First-principles data

According to PBEsol, monoclinic CdPb2TeSe2 [C2] (remark: doubtful: it relaxed to a cell whose proportions differ from the given one's by over 8%) has an average volume per atom of 28 Å^3/atom. According to HSE06, Ca_Mg (next to 2 Bi and 10 Mg) in hexagonal BiMnMg14 [P-6m2] (1 in every 42 substituted) has a D(E) averaged from about 0.4 eV below to about 0.4 eV above EF of 0.385 states/eV per atom, a spin polarisation in the vicinity of the Fermi level of -11.37 %, a cell spin magnetic moment of 13.67 Bohr magnetons and a maximum atom-resolved spin moment of 4.651 Bohr magnetons. At the LDA level, Ga4BP4Sb [R3m] shows a D(E) averaged from about 0.2 eV below to about 0.2 eV above EF of 0.103 states/eV per atom. At the HSEsol level, the (100) facet of monoclinic ZnSeF [C2] (thickness t = 17.0 Å) shows a calculated energy gap of 2.2 eV. At the LDA level, TaMoNiAl [F-43m] shows a D(E) averaged from about 0.2 eV below to about 0.2 eV above EF of 0.524 states/eV per atom and an average Fermi velocity of 2.414 10⁵ m/s. At the PBEsol level, tetragonal TiGeSe4 [I4_1/a] shows an average volume per atom of 21 Å^3/atom. At the r²SCAN level, orthorhombic BiCuSF2 [Cmcm] shows an average volume per atom of 18 Å^3/atom. At the r²SCAN level, W substituting for Mo (8-fold site) in Nb4Mo3Ru7 [P2/m] (1 in 6) shows a unit cell dimension a of 6.845 Å, a b of 2.991 Å, a lattice parameter c of 10.77 Å, a mean dopant-site bond length (CN = 8) of 2.601 Å and a volume change per atom of 0.034 %. According to HSE06, the (100) facet of tetragonal AlInSb2 [P-4m2] (thickness t = 6.7 Å) has a calculated energy gap of 0.5 eV. According to HSE06, the (11-20) facet of trigonal Al2SrH2 [P-3m1] (thickness t = 13.5 Å) (remark: doubtful: it includes the strain energy of another functional's geometry) has a specific surface energy of 1.2 J m⁻². According to r²SCAN, monoclinic Bi2Sc6SbSe3 [C2/m] has an average volume per atom of 23 Å^3/atom. According to HSE06, neutral P_Be in orthorhombic BeSr2P2 [Cmc2_1] (supercell size: 30 atoms, reference: pure elements) (remark: doubtful: it includes the strain energy of another functional's geometry) has a defect formation enthalpy ΔHf of 1.2 eV. According to PBEsol, orthorhombic Cu2Au3 [Immm] has a frequency of the lowest Γ-point optical mode (negative values denote imaginary frequencies) of 64.42 cm^-1. At the r²SCAN level, the (101) facet of tetragonal Ag2ScY3 [P4/mmm] (thickness t = 6.8 Å) shows a work function of 3.3 eV. At the r²SCAN level, NbVNi6 [P-6m2] shows a D(E) averaged from about 0.4 eV below to about 0.4 eV above EF of 0.728 states/eV per atom, a GH of 101.1 GPa, an aggregate Young's modulus Y (VRH) of 265.0 GPa, an alloy formation enthalpy from the P63/mmc parent compounds VNi3 and NbNi3 of 15.00 meV per atom, a Poisson's ratio (Hill) of 0.311 and an aggregate compressional wave velocity VP of 6.404 km s⁻¹. At the r2SCAN+SOC level, the (001) facet of monoclinic Cu4Ru2La3 [C2/m] (thickness t = 8.0 Å) shows a D(E) averaged from about 0.2 eV below to about 0.2 eV above EF of 0.418 states/eV per atom. According to r²SCAN, neutral V_Mg (site 1 of 3) in monoclinic Zn2CdMg3Se6 [Cm] (36-site supercell) has a mean radial shift ⟨Δr⟩ of the defect's first neighbours (negative if inward) of -0.059 Å and a maximum atomic displacement in the host lattice of 0.091 Å. At the B3LYP level, I_Se (next to 3 Ti) in trigonal Sn2TiS2Se4 [P-3m1] (1 in every 16 substituted) (remark: doubtful) shows a cell spin magnetic moment of 0.500 Bohr magnetons and a maximum atom-resolved spin moment of 0.161 Bohr magnetons. According to TASK, a nanosheet of CuC4N2H4Cl2 has a maximum atom-resolved spin moment of 0.582 Bohr magnetons. According to HSE06, tetragonal Zn2PdAgTi8 [I4/mmm] has a D(E) averaged from about 0.4 eV below to about 0.4 eV above EF of 0.429 states/eV per atom and an alloy formation enthalpy from the P4/mmm parent compounds Ti4AgZn and Ti4PdZn of 4.627 meV per atom. According to HSE06, S substituting for O in Na2TlPO4 [I-42m] (1 in 16) has a calculated max. energy gap near EF of 4.181 eV and a calculated gap between the highest occupied and lowest unoccupied levels of 4.181 eV. At the PBEsol level, Ir_V in trirutile V2WO6 (1 in every 8 substituted) shows a D(E) averaged from about 0.4 eV below to about 0.4 eV above EF of 0.504 states/eV per atom, a spin polarisation in the vicinity of the Fermi level of 41.90 %, a cell spin magnetic moment of 10.96 Bohr magnetons and a maximum atom-resolved spin moment of 1.272 Bohr magnetons. According to HSE06, alpha-quartz GeO2 [P3221] has an average volume per atom of 14 Å^3/atom. In the lab, it shows a volume of 13.54 Å³/atom (298 K, diffraction). At the DD-r2SCANH level, Nb substituting for Mo (site 2 of 2) in Ba3MoO6 [R-3] (1 in 4) shows a calculated max. energy gap near EF of 3.376 eV, a calculated gap between the highest occupied and lowest unoccupied levels of 1.301 eV, a cell spin magnetic moment of 1 Bohr magnetons and a maximum atom-resolved spin moment of 0.174 Bohr magnetons.